Computed values

HSE06 gives the (110) face of tetragonal NbP (niobium phosphide) (space group I41md, #109) (3.5 Å thick layer) a work function of 4.27 eV.

PBEsol gives the (001) face of tetragonal GeNiPd (space group P4/nmm, #129) (12.6 Å thick layer) a density of states within about 0.2 eV of the Fermi level of 0.197 states/eV per atom.

PBE predicts that Cu7Ni5Al4 (space group P-43m) has a density of states within about 0.4 eV of the Fermi level of 0.443 states/eV per atom and an energy of mixing from Cu3Al and Ni3Al in the Fm-3m structure of -37.88 meV/atom.

PBE gives Ta substituting for Nb in NbVO5 (space group Cm) (1 in 4) (remark: doubtful: it includes the strain energy of another functional's geometry) a substitution energy of -0.25 eV.

LDA predicts that rhombohedral Al2GaLuO6 (space group R3, #146) has a static dielectric constant of 13.3.

AM05 predicts that the (110) face of orthorhombic GeSiTi (space group F222, #22) (4.3 Å thick layer) (remark: doubtful) has a work function of 3.66 eV.

PBE+D3(BJ) predicts that a nanosheet of 1T-titanium diselenide (2-layer) has a cleavage energy of 0.59 J/m².

MACE-MPA-0 (machine-learned potential) gives orthorhombic ordered Zr0.5Ti0.5N (space group Pmmn, #59) a volume of 11.0 Å³ per atom.

PBE gives the (001) face of monoclinic KMnS2 (space group C2/c, #15) (7.3 Å thick layer) a surface energy of 0.54 J/m².

HSE06@PBE gives the (100) face of tetragonal HfO4Sn (space group P-421m, #113) (9.7 Å thick layer) a calculated band gap of 4.00 eV.

HSE06 predicts that the (010) face of monoclinic ordered GeSe0.5Te0.5 (space group Cm, #8) (10.1 Å thick layer) has an ionization potential of 5.17 eV.

PBE predicts that monoclinic AgH2LiPt (space group C2/c, #15) has a formation energy of -0.19 eV per atom.

GFN1-xTB (tight binding) gives trigonal ordered Sn0.5Ge0.25Si0.25 (space group P3m1, #156) a bulk modulus of 57 GPa.

rSCAN predicts that a sheet of Sn5S7Se3 (remark: doubtful) has an electron affinity of 5.25 eV.

PBE predicts that orthorhombic Ag6K3NbP2S12 (space group I222, #23) has a volume of 24.2 Å³ per atom.

Experimentally, TaS2 (P-3m1) has a work function of 5.2 eV. LDA predicts that a nanosheet of 1T-tantalum disulfide (3-layer) has a work function of 5.35 eV.

PBE predicts that a substitutional Hf impurity at the Ti site in orthorhombic Al4TiW (space group Amm2, #38) (25% Hf substitution) has a density of states within about 0.4 eV of the Fermi level of 0.557 states/eV per atom.

r²SCAN predicts that the (010) face of orthorhombic Ge2PdPt (space group Pmc21, #26) (6.2 Å thick layer) has a work function of 4.87 eV.

Experimentally, CdAs2 (I4122) has a band gap of 0.99 eV (300 K, optical absorption). MS2 predicts that CdAs2 (space group I4122) has a calculated band gap of 0.57 eV.

MACE-MPA-0 (machine-learned potential) gives orthorhombic CCo2Se (space group Pmn21, #31) a lowest optical phonon at the zone centre (negative if imaginary) of 70.73 cm⁻¹.

optB86b-vdW gives W substituting for Mo (site 2 of 2) in delta-MoN (space group P63mc) (1 in 16) a density of states within about 0.4 eV of the Fermi level of 0.391 states/eV per atom.

HSE06@PBE predicts that triclinic HfO8Si2Sn (space group P1, #1) has a calculated band gap of 5.14 eV.

r²SCAN gives orthorhombic NbPSe (space group Immm, #71) a formation energy of -0.83 eV per atom.

HSE06@PBE predicts that a nanosheet of rhombohedral B4N3P (space group R-3m, #166) (5-layer) has a calculated smallest direct gap of 4.053 eV.